Calculated properties

compound & space group & system & theory & remark & result & observed \\
\hline
Hf$_{2}$O$_{8}$TiZr & Pm, monoclinic & point defect Zr$_{\mathrm{Hf}}$[0] (site 2 of 2), supercell of 24 atoms & HSEsol & - & calculated maximum gap around the Fermi energy 3.799 eV; calculated HOMO-LUMO energy gap ΔE$_{HL}$ 3.799 eV & - \\
majindeite (Mg$_{2}$Mo$_{3}$O$_{8}$) & - & point defect Te$_{\mathrm{Mo}}$, 1 out of 6 & r2SCAN meta-GGA & doubtful: a label or description may not fit the structure that was computed & calculated maximum gap around the Fermi energy 0.213 eV; calculated HOMO-LUMO energy gap ΔE$_{HL}$ 0.000 eV & - \\
YGaN2 & P3m1 & - & BEEF-vdW & - & calculated maximum gap around the Fermi energy 0.986 eV; calculated HOMO-LUMO energy gap ΔE$_{HL}$ 0.986 eV & - \\
AgAlO$_{4}$Zn$_{2}$ & I$\bar{4}$2m, tetragonal & point defect Ge$_{\mathrm{Al}}$, 1 out of 4 & r2SCAN meta-GGA & - & calculated maximum gap around the Fermi energy 0.584 eV; calculated HOMO-LUMO energy gap ΔE$_{HL}$ 0.000 eV & - \\
pyrite-type MgO$_{2}$ & - & point defect B$_{\mathrm{O}}$, 1 out of 32 & HSE06 hybrid DFT & doubtful: the run may have ended in a false, metastable or unconverged electronic or spin state & calculated maximum gap around the Fermi energy 3.372 eV; calculated HOMO-LUMO energy gap ΔE$_{HL}$ 0.000 eV; max. atomic spin moment m$_{s}$ 0.137 μ_B & MgO2 (Pa-3): optical gap 4.41 eV (nanostructure, UV-Vis absorption) \\
Al$_{2}$As$_{7}$GaIn$_{4}$ & Cm, monoclinic & point defect Sb$_{\mathrm{As}}$ (site 3 of 7), 1 out of 21 & optPBE-vdW & - & calculated maximum gap around the Fermi energy 0.226 eV; calculated HOMO-LUMO energy gap ΔE$_{HL}$ 0.226 eV & - \\
Cl$_{2}$Cs & I4/mmm, tetragonal & point defect Sr$_{\mathrm{Cs}}$, 1 out of 10 & HSE06 hybrid DFT & - & calculated maximum gap around the Fermi energy 2.307 eV; calculated HOMO-LUMO energy gap ΔE$_{HL}$ 2.307 eV; net spin magnetic moment per cell 1 μ_B; max. atomic spin moment m$_{s}$ 0.460 μ_B & - \\
Al$_{3}$In$_{2}$N$_{6}$Sc & Cm, monoclinic & - & HSE06 hybrid DFT & - & calculated maximum gap around the Fermi energy 2.907 eV; calculated HOMO-LUMO energy gap ΔE$_{HL}$ 2.907 eV & - \\
AlAs$_{8}$BGa$_{6}$ & Pm, monoclinic & point defect Al$_{\mathrm{Ga}}$[0] (site 5 of 6), supercell of 64 atoms & RS-DDH & - & calculated maximum gap around the Fermi energy 0.920 eV; calculated HOMO-LUMO energy gap ΔE$_{HL}$ 0.920 eV & - \\
KSb2Se4 & P-1 & Br substituting for Se (site 1 of 4), 1 in 16 & HSE06 hybrid DFT & - & calculated maximum gap around the Fermi energy 0.730 eV; calculated HOMO-LUMO energy gap ΔE$_{HL}$ 0.000 eV & - \\
CaAgRhH6 & F-43m & - & LDA (VWN) & - & calculated maximum gap around the Fermi energy 2.092 eV; calculated HOMO-LUMO energy gap ΔE$_{HL}$ 2.092 eV & - \\
Sr3GeO & Pnma & Sb substituting for Ge, 25% Sb & rMS-RPBEl & - & calculated maximum gap around the Fermi energy 0.298 eV; calculated HOMO-LUMO energy gap ΔE$_{HL}$ 0.000 eV & - \\